First-principles data

crystal & space group & measured & theory & result \\
\hline
SrAlSiH & P3m1, trigonal & band gap = 0.63 eV (powder, optical absorption) & hybrid DFT (HSE06) & calculated E$_{g}$ (direct) 1.73 eV; calculated band gap with SOC 1.13 eV \\
RuO(PO$_{4}$) & C2/c, monoclinic & - & hybrid DFT (HSE06) & calculated E$_{g}$ (direct) 1.81 eV \\
Na$_{2}$SrThS$_{4}$ & P2/m, monoclinic & - & hybrid DFT (HSE06) & calculated E$_{g}$ (direct) 3.25 eV; calculated band gap with SOC 3.20 eV; calculated smallest same-k valence-to-conduction gap with SOC 3.23 eV \\
Ba2CoF6 & C2/m & - & r2SCAN+U & calculated E$_{g}$ (direct) 3.86 eV \\